First-principles data

Q: What does DFT-HSE06 give for Cd2Se3S (Cm)?
A: The calculated minimum direct energy gap is 2.16 eV.

Q: What does DFT-HSE06 give for lithium metaborate (I-42d)?
A: The calculated minimum direct energy gap is 9.30 eV, the mass per unit volume is 2.91 g/cc and the energy relative to competing phases is -19 meV atom⁻¹.
In the lab, LiBO2 (P21/c) shows an optical gap of 7.56 eV (vacuum-UV transmission cutoff) and a density of 2.223 g/cm³ (298 K).

Task: estimate the DFT-HSE06 result for cesium thulium cobalt sulfide (CsTmCoS3) (Cmcm) (remark: 4f levels left out).
Answer: calculated minimum direct energy gap 2.54 eV and calculated Eg (with SOC) 2.49 eV

Task: estimate the DFT-r2SCAN result for indium monosulfide (C2/m).
Answer: calculated minimum direct energy gap 1.37 eV
When InS (β, orthorhombic) is measured, the smallest direct gap is 2.58 eV.

Task: estimate the r2SCAN+U+rVV10 result for potassium hexachlorotitanate (P21/c) (spin-restricted).
Answer: calculated minimum direct energy gap 2.57 eV

Q: What does DFT-r2SCAN give for OsSi2S2 (P21/c)?
A: The calculated minimum direct energy gap is 1.20 eV.

Task: estimate the HSE06+D3 result for K2ZrO3 (Pnma).
Answer: calculated minimum direct energy gap 5.51 eV, mass per unit volume 3.53 g/cc and energy relative to competing phases 34 meV atom⁻¹
As measured, it has a density of 3.3 g/cm³ (single crystal, X-ray density, X-ray diffraction).

Q: What does DFT-HSE06 give for InAl3N4 (Pmn21)?
A: The calculated minimum direct energy gap is 3.98 eV, the calculated Eg (with SOC) is 3.98 eV, the mass per unit volume is 4.56 g/cc and the energy relative to competing phases is 41 meV atom⁻¹.